Relaxed structures from a DFT study of interstitial Pd in PbS (Fm-3m)

They can include metastable forms and reference structures, such as a clean host or a free molecule. Learned potentials proposed many of the starting structures, and made any amorphous part.

A periodic cell (Pb27PdS27), relaxed in r2SCAN+rVV10 with forces of up to 0.13 eV/Å left:
55
Lattice="8.9129 0 -8.9129 0 8.9129 -8.9129 8.9129 8.9129 0" pbc="T T T"
S 11.76 11.929 -14.978
Pb 8.938 5.994 -14.874
S 14.923 14.916 -14.899
Pb 14.855 17.784 -14.892
S 8.961 8.952 -14.839
Pb 11.893 8.969 -14.848
Pb 11.911 14.814 -14.83
Pd 13.384 12.236 -13.352
Pb 14.783 14.808 -11.957
S 8.914 5.989 -11.869
Pb 11.86 5.962 -11.896
S 5.925 8.93 -11.906
Pb 8.829 8.868 -11.901
Pb 14.803 8.967 -11.934
S 8.771 11.944 -11.874
Pb 11.845 17.782 -11.884
S 11.853 8.905 -11.81
S 11.844 14.914 -11.815
S 15.008 11.923 -11.734
Pb 11.527 11.749 -11.534
S 5.954 11.94 -9.055
Pb 14.843 5.994 -8.974
Pb 5.924 8.868 -8.996
Pb 5.908 2.994 -8.874
S 8.927 3.012 -8.901
Pb 8.895 5.939 -8.931
Pb 2.953 5.997 -8.887
S 5.959 5.989 -8.916
S 11.897 5.983 -8.884
Pb 11.864 8.864 -8.863
Pb 17.807 8.945 -8.931
S 2.989 8.952 -8.866
S 8.93 8.95 -8.899
S 14.874 8.954 -8.924
Pb 8.9 11.907 -8.926
S 8.928 14.895 -8.9
S 11.896 11.935 -8.768
Pb 6.292 11.754 -6.295
Pb 5.933 5.965 -5.963
S 6.015 8.909 -5.978
Pb 8.96 8.866 -5.963
Pb 3.05 2.976 -5.863
S 5.953 3.023 -5.941
Pb 8.869 2.993 -5.929
S 3.005 6.012 -5.906
S 8.943 5.984 -5.931
S 11.936 8.931 -5.889
S 9.058 11.935 -5.931
Pb 5.848 2.968 -3.063
Pb 0.04 2.991 -3.005
S 2.974 3.021 -2.959
S 5.936 6.022 -2.981
Pb 8.851 5.992 -2.982
S 8.906 8.956 -2.955
Pb 2.984 2.994 -0.044

A periodic cell (Pb64PdS64, charge +2), relaxed in r2SCAN+rVV10:
129
Lattice="-11.8838 0 11.8838 0 11.8838 11.8838 -11.8838 11.8838 0" pbc="T T T"
Pb -0.01 0.012 0.009
Pb -5.952 5.944 0.064
Pb -2.963 0.012 2.962
Pb -5.939 2.972 2.977
S -2.97 2.981 2.97
Pb -8.92 5.944 3.041
S -5.944 5.943 3.041
Pb -2.971 5.942 2.97
S -8.907 8.9 3.003
Pb -5.94 8.912 2.974
Pb -11.877 8.954 2.978
S -11.882 11.891 2.974
Pb -8.917 11.897 2.99
S -5.924 2.979 5.926
Pb -2.978 2.971 5.939
Pb -11.815 5.943 5.935
S -8.954 5.942 5.902
Pb -5.933 5.942 5.931
S -3.042 5.942 5.944
S -11.853 8.9 5.948
S -5.928 8.925 5.928
Pb -2.975 8.911 5.94
Pb -14.831 8.984 5.929
Pb -8.908 8.955 5.949
S -14.855 11.889 5.939
Pb -11.867 11.896 5.939
S -8.912 11.907 5.944
S -11.86 14.86 5.947
Pb -0.066 5.943 5.952
Pb -11.878 2.972 8.917
S -8.928 2.973 8.929
Pb -14.79 5.943 8.903
S -11.813 5.943 8.911
Pb -8.922 5.943 8.923
Pb -3.041 5.941 8.92
S -14.876 8.91 8.908
Pb -11.88 8.913 8.915
S -8.929 8.919 8.928
S -3.005 8.899 8.908
Pb -5.95 8.957 8.906
S -17.826 11.864 8.912
Pb -14.873 11.869 8.915
S -11.883 11.878 8.915
Pb -8.921 11.901 8.92
S -5.943 11.908 8.911
Pb -2.99 11.897 8.917
Pb -17.835 14.813 8.902
Pb -11.92 14.778 8.926
S -14.889 14.869 8.906
S -5.901 5.945 8.953
S -8.988 14.884 8.988
S -11.898 17.826 8.956
Pb -9.265 17.809 9.264
S -8.911 5.942 11.814
Pb -5.935 5.939 11.814
S -17.832 14.868 11.849
S -11.886 2.981 11.885
Pb -8.917 2.971 11.878
S -14.874 5.942 11.864
Pb -11.884 5.942 11.885
S -17.831 8.91 11.865
Pb -14.86 8.909 11.879
S -11.885 8.903 11.885
Pb -8.915 8.911 11.88
S -5.948 8.899 11.853
Pb -20.81 8.987 11.913
Pb -2.98 8.953 11.876
S -20.799 11.889 11.884
Pb -17.823 11.868 11.864
S -14.858 11.877 11.88
Pb -11.893 11.871 11.893
S -8.915 11.877 11.883
Pb -5.939 11.896 11.867
S -2.974 11.891 11.88
Pb -14.861 14.813 11.878
Pb -8.925 14.778 11.922
S -11.894 14.859 11.892
S -5.949 14.86 11.861
S -14.875 17.826 11.864
S -8.955 17.823 11.897
S -11.893 20.793 11.894
Pb -11.968 17.826 11.968
Pb -8.902 5.942 14.79
Pb -5.93 8.985 14.829
Pb -14.845 11.871 14.845
Pb -17.814 14.775 14.813
S -14.846 14.858 14.845
S -17.783 17.824 14.842
Pb -14.771 17.826 14.77
S -14.846 20.792 14.847
S -11.865 5.942 14.875
S -14.853 8.902 14.854
Pb -11.879 8.909 14.86
S -8.907 8.909 14.876
S -17.824 11.878 14.856
S -11.881 11.877 14.858
Pb -8.915 11.87 14.873
S -5.941 11.89 14.854
Pb -11.876 14.815 14.861
Pb -23.763 14.858 14.859
S -20.791 14.859 14.877
S -8.907 14.869 14.89
S -11.864 17.826 14.875
Pb -17.473 17.779 17.474
S -17.746 14.886 17.747
S -20.956 17.83 17.668
S -11.865 8.91 17.832
Pb -17.819 11.894 17.818
S -14.857 11.875 17.824
Pb -11.864 11.868 17.823
S -8.913 11.863 17.827
Pb -14.812 14.773 17.814
Pb -8.902 14.811 17.836
Pb -20.792 14.893 17.834
S -11.847 14.869 17.831
S -14.841 17.82 17.783
Pb -20.784 20.764 17.836
S -17.758 20.782 17.758
Pb -17.818 23.74 17.818
Pd -19.311 17.867 19.31
Pb -11.915 8.988 20.808
S -11.884 11.891 20.799
Pb -17.835 14.892 20.791
S -14.876 14.86 20.791
Pb -17.837 20.763 20.783
Pb -20.805 23.745 20.805
S -20.87 20.777 20.869
S -17.668 17.828 20.952
Pb -14.86 14.858 23.763

A periodic cell (Pb64PdS64, charge +1, atomic moments summing to 0.8 μB), relaxed in r2SCAN+rVV10:
129
Lattice="-11.8838 0 11.8838 0 11.8838 11.8838 -11.8838 11.8838 0" pbc="T T T"
Pb -5.948 5.932 0.06
S -2.971 2.957 2.967
Pb -8.905 5.924 3.039
S -5.939 5.929 3.027
Pb -2.969 5.928 2.965
Pb -11.877 8.922 2.977
S -8.91 8.899 2.989
Pb -5.943 8.896 2.97
S -11.884 11.872 2.971
Pb -8.915 11.876 2.985
Pb -11.878 14.843 2.977
S -5.928 2.981 5.925
Pb -2.982 2.95 5.933
Pb -11.815 5.924 5.95
S -8.926 5.932 5.929
Pb -5.943 5.927 5.94
S -3.03 5.928 5.936
Pb -0.063 5.932 5.944
Pb -14.841 8.942 5.929
S -11.866 8.899 5.945
Pb -8.91 8.929 5.945
S -5.936 8.93 5.934
Pb -2.975 8.896 5.939
S -14.851 11.873 5.935
Pb -11.87 11.877 5.94
S -8.912 11.893 5.944
Pb -5.935 11.86 5.931
S -11.864 14.841 5.946
S -8.93 2.981 8.927
Pb -14.795 5.932 8.907
S -11.827 5.929 8.916
Pb -8.915 5.926 8.912
S -5.932 5.931 8.922
Pb -3.044 5.924 8.9
S -14.864 8.903 8.903
Pb -11.885 8.896 8.912
S -8.922 8.93 8.919
Pb -5.949 8.929 8.906
S -2.991 8.899 8.907
Pb -14.879 11.847 8.906
S -17.831 11.859 8.907
S -11.891 11.86 8.914
Pb -8.924 11.859 8.919
S -5.948 11.893 8.907
Pb -2.989 11.877 8.91
Pb -17.843 14.804 8.896
S -14.89 14.842 8.903
Pb -11.946 14.764 8.917
S -11.968 17.803 8.927
S -8.982 14.856 8.98
Pb -9.277 17.675 9.273
S -8.919 5.928 11.825
Pb -5.955 5.924 11.811
S -17.836 14.841 11.849
S -11.888 2.957 11.883
Pb -8.922 2.95 11.872
S -14.863 5.925 11.875
Pb -11.89 5.928 11.886
Pb -20.809 8.941 11.897
S -17.836 8.903 11.875
Pb -14.866 8.889 11.873
S -11.89 8.893 11.886
Pb -8.916 8.896 11.88
S -5.948 8.899 11.864
Pb -2.982 8.922 11.873
Pb -17.833 11.848 11.86
Pb -11.895 11.849 11.89
S -20.804 11.873 11.888
S -14.861 11.863 11.878
S -8.919 11.86 11.887
Pb -5.945 11.877 11.866
S -2.976 11.872 11.879
Pb -14.865 14.808 11.873
S -11.896 14.838 11.891
Pb -8.923 14.764 11.941
S -5.951 14.841 11.86
Pb -2.983 14.842 11.872
S -14.866 17.809 11.873
S -11.895 20.78 11.891
Pb -11.893 23.759 11.887
Pb -11.965 17.81 11.96
S -8.929 17.803 11.965
Pb -8.911 5.932 14.792
S -14.852 8.894 14.849
Pb -5.934 8.942 14.837
Pb -14.849 11.849 14.843
S -17.825 11.86 14.848
S -5.94 11.873 14.846
Pb -17.822 14.764 14.793
S -14.848 14.839 14.843
S -17.813 17.804 14.77
Pb -14.779 17.81 14.774
S -14.847 20.78 14.844
Pb -14.852 23.759 14.846
S -11.879 5.926 14.86
Pb -11.878 8.89 14.861
S -8.906 8.904 14.861
Pb -8.91 11.847 14.875
S -11.882 11.863 14.856
S -20.792 14.841 14.875
Pb -11.879 14.808 14.86
S -8.907 14.842 14.887
Pb -5.938 14.835 14.861
S -11.877 17.809 14.862
Pb -17.466 17.676 17.462
S -20.953 17.826 17.669
S -11.878 8.904 17.833
Pb -11.864 11.848 17.828
S -14.852 11.86 17.82
S -8.912 11.86 17.827
Pb -14.798 14.764 17.816
S -11.852 14.841 17.832
Pb -8.901 14.804 17.838
Pb -20.788 14.892 17.834
S -17.759 14.856 17.757
S -14.773 17.804 17.81
S -17.782 20.814 17.78
Pb -17.816 23.719 17.811
Pb -20.771 20.74 17.852
Pd -19.312 18.029 19.311
Pb -11.902 8.942 20.805
S -11.892 11.873 20.799
S -14.878 14.841 20.788
Pb -11.877 14.834 20.801
Pb -17.84 14.893 20.783
Pb -17.857 20.74 20.766
S -20.843 20.815 20.841
Pb -20.811 23.718 20.806
S -17.671 17.825 20.952

A periodic cell (Pb64PdS64), relaxed in r2SCAN+rVV10:
129
Lattice="-11.8838 0 11.8838 0 11.8838 11.8838 -11.8838 11.8838 0" pbc="T T T"
S -5.935 5.935 2.943
S -2.967 2.974 2.985
Pb -2.968 5.94 2.971
Pb -11.816 8.913 3.042
S -8.924 8.913 2.982
Pb -14.854 11.925 3.023
S -11.872 11.883 2.985
S -5.922 8.913 5.777
Pb -5.948 0.001 5.946
S -5.948 2.967 5.931
S -8.927 5.942 5.931
Pb -5.946 5.905 5.899
S -11.875 8.913 5.934
Pb -8.983 8.913 5.875
S -8.926 11.883 5.931
S -11.888 14.859 5.947
S -2.982 5.937 5.959
Pb -0.012 5.948 5.955
Pb -14.88 8.912 6.024
S -14.864 11.89 5.975
Pb -11.894 11.907 5.953
Pb -14.862 14.873 5.972
Pb -6.33 8.936 8.527
S -2.816 8.91 8.759
Pb -8.912 0.001 8.909
S -8.926 2.966 8.91
Pb -5.953 2.998 8.904
S -11.914 5.935 8.923
Pb -8.958 5.905 8.911
S -6.003 5.936 8.855
Pb -17.821 8.913 8.921
S -14.886 8.911 8.945
Pb -11.966 8.912 8.938
S -9.08 8.913 8.935
S -17.844 11.89 8.897
Pb -14.876 11.912 8.934
S -11.916 11.889 8.923
Pb -8.964 11.925 8.913
S -6.003 11.88 8.854
Pb -5.952 14.834 8.905
S -14.865 14.868 8.924
Pb -11.913 14.873 8.921
S -8.926 14.857 8.91
S -11.9 17.821 8.925
Pb -8.913 17.824 8.91
Pb -3.015 6.018 8.957
Pb -3.011 11.805 8.953
Pd -4.457 8.849 10.399
Pb -5.9 6.019 11.842
Pb -5.904 11.805 11.846
S -11.873 2.974 11.89
S -14.84 5.926 11.901
Pb -11.886 5.94 11.89
S -8.899 5.938 11.876
Pb -20.717 8.913 11.862
S -17.796 8.912 11.855
Pb -14.862 8.912 11.879
S -11.928 8.912 11.887
Pb -8.981 8.911 11.876
Pb -23.718 11.925 11.887
S -20.766 11.89 11.877
Pb -17.806 11.913 11.865
S -14.838 11.89 11.903
Pb -11.887 11.885 11.891
S -8.896 11.887 11.877
S -2.911 11.881 11.946
Pb -8.887 14.838 11.88
S -5.934 14.837 11.876
Pb -2.963 14.834 11.894
Pb -20.769 14.873 11.879
S -17.817 14.869 11.876
Pb -14.845 14.881 11.895
S -11.872 14.851 11.89
S -14.796 17.82 11.946
Pb -11.84 17.789 11.888
S -8.884 17.82 11.877
S -11.719 20.797 11.865
S -6.097 8.911 12.04
Pb -14.469 20.821 12.272
Pb -8.902 5.948 14.845
Pb -17.803 8.913 14.776
S -14.854 8.912 14.814
Pb -20.789 11.907 14.847
S -17.818 11.89 14.825
Pb -8.903 11.878 14.845
S -5.934 11.887 14.838
Pb -5.938 14.838 14.829
Pb -17.82 14.873 14.828
S -17.816 17.821 14.841
Pb -8.904 17.803 14.846
S -11.878 5.941 14.863
Pb -11.881 8.912 14.86
S -8.921 8.913 14.864
Pb -14.851 11.885 14.854
S -11.879 11.884 14.863
Pb -11.878 14.848 14.863
Pb -23.761 14.863 14.864
S -20.795 14.859 14.854
S -14.851 14.851 14.869
S -8.911 14.851 14.854
Pb -14.853 17.789 14.9
S -11.872 17.826 14.869
Pb -17.817 20.795 14.924
S -14.876 20.797 15.023
Pb -14.866 8.911 17.76
S -11.877 8.913 17.82
Pb -8.918 8.913 17.823
Pb -17.829 11.925 17.777
S -14.865 11.887 17.846
Pb -11.896 11.878 17.838
S -8.92 11.884 17.821
Pb -8.921 14.848 17.82
Pb -20.805 14.863 17.82
S -17.831 14.858 17.815
S -11.888 14.851 17.83
S -20.805 17.825 17.821
Pb -17.831 17.825 17.828
Pb -11.894 17.803 17.837
Pb -14.861 14.838 17.853
S -14.864 17.819 17.857
S -17.828 20.796 17.87
S -11.902 11.886 20.807
S -14.865 14.836 20.807
Pb -11.912 14.838 20.804
S -17.842 17.809 20.783
Pb -14.874 17.796 20.816
Pb -23.701 20.795 20.808
S -20.754 20.795 20.797
Pb -17.808 17.796 23.75

A periodic cell (Pb64PdS64, charge +2), relaxed in r2SCAN+rVV10 with forces of up to 0.12 eV/Å left:
129
Lattice="-11.8838 0 11.8838 0 11.8838 11.8838 -11.8838 11.8838 0" pbc="T T T"
Pb -5.953 5.938 0.062
Pb -2.97 0 2.968
Pb -5.943 2.962 2.984
S -2.976 2.97 2.973
Pb -8.928 5.93 3.037
S -5.953 5.936 3.043
Pb -2.974 5.932 2.97
Pb -11.886 8.937 2.978
S -8.916 8.895 2.995
Pb -5.947 8.904 2.973
S -11.887 11.879 2.976
Pb -8.918 11.879 2.984
Pb -11.887 14.849 2.976
S -5.928 3.002 5.926
Pb -2.985 2.96 5.94
Pb -11.825 5.93 5.933
S -8.96 5.948 5.904
Pb -5.94 5.929 5.937
S -3.047 5.937 5.945
S -11.865 8.894 5.947
Pb -8.922 8.946 5.941
S -5.939 8.932 5.939
Pb -2.973 8.902 5.946
Pb -14.855 8.966 5.931
S -14.857 11.883 5.942
Pb -11.876 11.877 5.942
S -8.916 11.908 5.947
Pb -5.936 11.856 5.933
S -11.858 14.849 5.946
Pb -0.065 5.936 5.953
Pb -11.876 2.959 8.919
S -8.934 3.002 8.933
Pb -14.798 5.938 8.911
S -11.817 5.935 8.912
Pb -8.923 5.929 8.924
Pb -3.038 5.926 8.924
S -14.867 8.906 8.912
Pb -11.887 8.901 8.914
S -8.924 8.931 8.922
Pb -5.941 8.945 8.922
S -2.996 8.893 8.914
S -17.825 11.864 8.919
Pb -14.875 11.853 8.913
S -11.883 11.863 8.917
Pb -8.926 11.853 8.925
S -5.946 11.908 8.914
Pb -2.985 11.875 8.916
Pb -17.84 14.812 8.904
Pb -11.944 14.751 8.925
S -14.896 14.857 8.911
S -11.897 17.806 8.946
S -5.903 5.949 8.959
S -8.998 14.876 8.997
Pb -9.27 17.652 9.27
S -8.915 5.935 11.818
Pb -5.937 5.927 11.822
S -17.834 14.857 11.848
S -11.889 2.967 11.886
Pb -8.919 2.958 11.876
S -14.876 5.933 11.87
Pb -11.892 5.931 11.889
S -17.834 8.906 11.875
Pb -14.861 8.895 11.883
S -11.887 8.89 11.886
Pb -8.914 8.901 11.887
S -5.947 8.895 11.867
Pb -2.981 8.936 11.88
Pb -20.814 8.966 11.889
Pb -11.893 11.849 11.893
S -20.802 11.882 11.888
Pb -17.832 11.853 11.87
S -14.86 11.869 11.884
S -8.918 11.863 11.882
Pb -5.946 11.879 11.875
S -2.978 11.879 11.883
Pb -0.008 11.88 11.89
Pb -14.864 14.806 11.88
S -11.901 14.843 11.898
Pb -8.926 14.751 11.947
S -5.95 14.85 11.857
Pb -2.978 14.851 11.884
S -14.876 17.815 11.868
S -8.945 17.803 11.896
S -11.895 20.781 11.894
Pb -11.957 17.816 11.958
Pb -8.909 5.938 14.801
Pb -17.82 14.754 14.8
S -14.846 14.844 14.843
S -17.805 17.809 14.849
Pb -14.787 17.818 14.788
S -11.876 5.932 14.875
S -14.858 8.891 14.858
Pb -11.884 8.896 14.86
S -8.913 8.907 14.866
Pb -5.936 8.966 14.854
Pb -14.853 11.85 14.851
S -17.829 11.87 14.861
S -11.887 11.87 14.859
Pb -8.916 11.854 14.874
S -5.946 11.887 14.856
Pb -11.88 14.809 14.864
S -20.799 14.852 14.886
S -8.912 14.858 14.896
S -11.875 17.816 14.874
S -14.854 20.785 14.85
Pb -17.477 17.657 17.476
S -17.747 14.88 17.748
S -20.954 17.83 17.677
S -11.878 8.906 17.832
S -14.863 11.863 17.827
Pb -11.871 11.853 17.83
S -8.92 11.862 17.826
Pb -14.798 14.75 17.818
Pb -8.905 14.812 17.84
Pb -20.806 14.881 17.822
S -11.849 14.857 17.832
S -14.85 17.803 17.8
Pb -20.782 20.766 17.845
S -17.78 20.817 17.779
Pb -17.817 23.726 17.818
Pd -19.315 17.987 19.315
Pb -11.891 8.965 20.81
S -11.889 11.883 20.8
S -14.887 14.849 20.795
Pb -17.823 14.881 20.807
S -20.848 20.816 20.848
Pb -17.846 20.767 20.781
Pb -20.811 23.723 20.812
S -17.676 17.829 20.953

A periodic cell (Pb64PdS64), relaxed in r2SCAN+rVV10:
129
Lattice="-11.8838 0 11.8838 0 11.8838 11.8838 -11.8838 11.8838 0" pbc="T T T"
S -8.895 8.903 2.947
Pb -5.934 2.993 3.005
S -2.953 2.964 2.988
S -5.931 5.942 2.988
Pb -2.958 5.941 2.982
Pb -14.78 11.878 3.044
S -11.884 11.876 2.98
S -8.892 11.877 5.779
Pb -8.912 2.967 5.944
S -8.909 5.937 5.935
S -2.965 5.938 5.949
S -11.89 8.906 5.934
Pb -8.907 8.863 5.892
S -14.844 11.875 5.94
Pb -11.945 11.88 5.878
S -11.893 14.846 5.931
Pb -11.882 17.821 5.942
S -5.947 2.968 5.966
Pb -2.975 2.988 5.958
Pb -5.936 5.948 5.971
S -5.946 8.905 5.963
Pb -2.977 8.909 5.958
Pb -17.837 11.878 6.026
Pb -9.286 11.779 8.538
S -5.784 11.885 8.762
Pb -11.88 2.966 8.912
S -8.918 2.989 8.906
Pb -5.948 2.99 8.932
S -11.889 5.937 8.914
Pb -8.911 5.943 8.913
Pb -2.988 5.945 8.919
S -5.941 5.953 8.923
S -14.876 8.903 8.93
Pb -11.932 8.863 8.917
S -8.961 8.908 8.862
S -2.985 8.905 8.929
Pb -14.929 11.88 8.935
S -12.046 11.878 8.931
S -14.873 14.852 8.926
Pb -11.908 14.877 8.913
S -8.962 14.863 8.862
S -11.891 17.826 8.914
Pb -8.913 17.784 8.911
Pb -5.967 8.976 8.951
S -17.859 11.882 8.954
Pb -5.983 14.787 8.965
Pd -7.423 12.116 10.401
S -20.754 11.884 11.848
Pb -8.86 14.788 11.842
Pb -14.819 2.992 11.891
S -11.858 2.969 11.878
Pb -8.892 2.99 11.877
S -14.836 5.942 11.894
Pb -11.854 5.948 11.888
S -8.902 5.954 11.882
S -17.807 8.917 11.901
Pb -14.851 8.906 11.899
S -11.862 8.905 11.878
S -5.88 8.908 11.944
Pb -8.873 8.977 11.857
Pb -23.681 11.878 11.87
Pb -17.81 11.88 11.898
S -14.885 11.883 11.884
Pb -11.938 11.883 11.884
S -2.8 11.877 11.874
S -17.814 14.874 11.894
Pb -14.85 14.851 11.89
S -11.875 14.853 11.875
S -5.884 14.866 11.941
Pb -17.815 17.822 11.892
S -14.838 17.822 11.893
Pb -11.846 17.8 11.883
S -8.9 17.822 11.882
Pb -5.928 17.785 11.895
Pb -14.788 20.745 11.893
S -11.853 20.788 11.878
S -9.061 11.887 12.04
Pb -5.56 11.778 12.264
Pb -11.866 2.989 14.849
Pb -8.905 5.946 14.837
Pb -11.866 8.909 14.847
S -8.895 8.905 14.839
Pb -20.772 11.881 14.779
S -17.823 11.882 14.822
Pb -11.864 14.845 14.846
S -20.782 14.853 14.835
S -8.894 14.853 14.85
Pb -8.9 17.8 14.83
S -11.876 5.939 14.859
Pb -17.809 8.907 14.857
S -14.841 8.908 14.867
Pb -14.848 11.878 14.86
S -11.887 11.877 14.867
Pb -8.906 11.886 14.916
Pb -17.817 14.85 14.858
S -14.841 14.847 14.867
S -17.815 17.821 14.871
Pb -14.84 17.81 14.868
S -11.875 17.816 14.858
Pb -17.815 20.745 14.92
S -14.836 20.792 14.872
Pb -11.867 20.764 14.85
S -5.95 11.877 15.024
S -11.885 8.908 17.823
Pb -17.823 11.883 17.77
S -14.84 11.876 17.82
Pb -11.879 11.88 17.828
Pb -14.862 14.844 17.845
S -11.888 14.846 17.82
Pb -20.796 14.877 17.8
S -17.833 14.853 17.833
S -20.794 17.826 17.816
S -14.85 17.816 17.833
Pb -11.885 17.808 17.823
Pb -20.797 20.789 17.837
Pb -14.858 20.763 17.841
S -8.904 11.881 17.863
Pb -17.825 17.8 17.862
S -17.83 20.788 17.855
Pb -14.791 11.885 20.802
S -11.845 11.881 20.803
Pb -8.918 11.881 20.79
S -14.857 14.853 20.813
S -17.826 17.82 20.809
Pb -14.879 17.8 20.808
Pb -23.755 20.789 20.795
S -20.807 20.798 20.784
Pb -17.84 20.766 20.82
Pb -20.771 20.767 23.752

A periodic cell (Pb64PdS64), relaxed in r2SCAN+rVV10:
129
Lattice="-11.8838 0 11.8838 0 11.8838 11.8838 -11.8838 11.8838 0" pbc="T T T"
S -5.932 5.943 2.803
Pb -2.981 0.021 2.999
S -2.988 2.968 2.979
Pb -0.019 2.976 2.982
Pb -11.897 8.937 2.976
S -8.929 8.912 2.955
S -11.891 11.889 2.97
Pb -6.323 6.015 5.561
S -2.821 5.933 5.785
Pb -5.953 0.029 5.931
S -5.999 2.953 5.884
S -11.917 8.916 5.949
S -6.002 8.905 5.881
Pb -8.973 8.957 5.935
S -14.867 11.888 5.947
Pb -11.918 11.904 5.945
S -8.929 11.886 5.933
Pb -5.952 11.872 5.932
Pb -8.92 14.854 5.934
Pb -3.023 3.037 5.987
S -9.08 5.943 5.952
Pb -3.011 8.842 5.97
Pb -14.88 8.935 5.959
S -11.898 14.853 5.951
Pd -4.46 5.75 7.425
Pb -8.885 0.021 8.903
Pb -11.885 2.973 8.913
S -8.906 2.969 8.896
Pb -5.897 3.038 8.861
Pb -14.851 5.938 8.917
S -11.923 5.941 8.91
Pb -8.978 5.937 8.909
Pb -5.914 8.842 8.874
Pb -17.809 8.935 8.889
S -14.842 8.908 8.927
Pb -11.891 8.917 8.916
S -8.897 8.914 8.898
S -17.821 11.888 8.9
Pb -14.851 11.918 8.917
S -11.874 11.88 8.914
Pb -8.895 11.872 8.906
S -5.939 11.865 8.902
Pb -2.97 11.877 8.914
Pb -11.857 14.829 8.911
S -8.894 14.851 8.899
S -11.724 17.826 8.901
S -2.916 8.911 8.969
S -14.804 14.838 8.964
S -6.1 5.934 9.064
Pb -14.479 17.916 9.289
S -14.858 5.941 11.846
Pb -17.824 11.904 11.85
Pb -11.88 0.012 11.888
Pb -14.855 2.973 11.883
S -11.879 2.975 11.89
Pb -8.902 2.976 11.865
Pb -11.886 5.944 11.882
S -8.923 5.945 11.89
Pb -20.793 8.937 11.871
S -17.819 8.916 11.85
Pb -14.852 8.917 11.877
S -11.881 8.915 11.887
Pb -8.906 8.913 11.867
S -5.936 8.915 11.863
Pb -2.973 8.962 11.936
S -20.798 11.889 11.877
S -14.854 11.88 11.894
Pb -11.884 11.882 11.885
S -8.916 11.883 11.877
Pb -5.946 11.873 11.855
S -2.971 11.888 11.894
Pb -14.857 14.828 11.912
Pb -8.907 14.836 11.869
S -17.817 14.853 11.87
S -11.875 14.859 11.893
S -5.937 14.852 11.857
Pb -17.828 17.822 11.94
Pb -11.822 17.828 11.947
S -8.918 17.829 11.885
S -11.876 20.8 11.892
S -14.867 17.827 12.044
Pb -14.859 5.936 14.791
S -11.877 5.945 14.845
Pb -8.92 5.942 14.848
S -8.925 8.912 14.843
Pb -17.833 8.957 14.795
Pb -20.809 11.892 14.843
S -17.834 11.886 14.838
Pb -8.924 11.881 14.844
S -5.951 11.877 14.838
Pb -5.948 14.822 14.817
S -20.81 14.857 14.842
Pb -17.834 14.854 14.848
S -8.929 14.857 14.839
S -11.883 17.829 14.85
Pb -8.986 17.826 14.782
S -14.87 8.914 14.871
Pb -11.901 8.913 14.862
Pb -5.956 8.914 14.854
Pb -14.862 11.871 14.874
S -11.89 11.883 14.852
Pb -11.899 14.836 14.861
S -14.869 14.851 14.875
S -17.827 17.823 14.885
Pb -14.875 17.825 14.934
S -14.871 20.802 14.881
S -11.905 8.915 17.832
Pb -8.914 8.914 17.812
S -14.866 11.864 17.83
Pb -11.913 11.873 17.823
S -8.929 11.877 17.817
S -17.841 14.829 17.81
Pb -14.876 14.831 17.836
Pb -8.951 14.822 17.82
S -11.91 14.851 17.831
Pb -23.713 17.822 17.824
S -20.767 17.823 17.825
Pb -17.838 17.822 17.814
Pb -11.972 17.825 17.837
S -17.844 20.79 17.807
S -14.896 17.822 17.862
Pb -11.833 8.962 20.795
S -11.875 11.888 20.797
Pb -17.816 14.831 20.776
S -14.848 14.831 20.805
Pb -20.718 17.826 20.776
S -17.791 17.822 20.755
S -20.771 20.802 20.781
Pb -17.815 17.825 23.68

A periodic cell (Pb27PdS27), relaxed in r2SCAN+rVV10 with forces of up to 0.13 eV/Å left:
55
Lattice="8.9129 0 -8.9129 0 8.9129 -8.9129 8.9129 8.9129 0" pbc="T T T"
Pb 8.899 8.957 -17.75
S 8.933 8.823 -14.866
Pb 8.891 11.858 -14.855
S 11.839 11.864 -14.902
S 14.814 14.721 -14.896
Pb 11.899 14.831 -14.815
Pb 6.176 8.57 -14.474
S 14.823 11.858 -12.021
S 8.868 5.926 -11.925
S 11.833 8.894 -11.913
S 8.896 11.868 -11.948
Pb 11.873 11.89 -11.881
S 11.845 14.834 -11.92
Pb 5.974 5.963 -11.842
Pb 2.979 8.919 -11.804
Pb 9.024 8.926 -11.798
Pb 5.963 11.886 -11.837
Pb 8.956 14.857 -11.846
S 5.869 8.899 -11.734
Pb 6.12 3.328 -9.267
S 14.81 8.693 -9.094
S 8.907 3.019 -8.99
S 11.849 5.938 -8.95
S 5.894 6.082 -8.953
S 11.813 11.929 -8.982
S 8.883 14.876 -8.953
Pb 2.981 5.992 -8.876
Pb 9.019 5.997 -8.874
S 2.887 8.909 -8.949
S 8.896 8.929 -8.948
Pb 2.996 11.891 -8.895
S 5.889 11.865 -8.932
Pb 8.981 11.916 -8.901
Pb 5.983 14.789 -8.877
Pb 6.018 8.977 -8.825
Pb 11.981 8.973 -8.822
Pd 14.498 10.342 -7.479
Pb 3.067 2.928 -5.959
S 2.94 5.907 -5.986
S 8.881 5.877 -5.984
S 5.886 8.896 -5.952
Pb 5.974 11.823 -5.972
S 8.902 11.828 -5.992
Pb 0.112 5.881 -5.906
Pb 5.982 5.977 -5.903
Pb 3.021 8.906 -5.906
Pb 9.001 8.888 -5.881
S 11.818 8.854 -5.94
S 5.916 3.088 -5.842
Pb 0.095 2.978 -3.005
S 2.947 2.959 -3.015
S 5.909 5.927 -3.009
Pb 5.997 8.922 -3.006
S 8.875 8.892 -2.999
Pb 3.036 5.951 -2.931
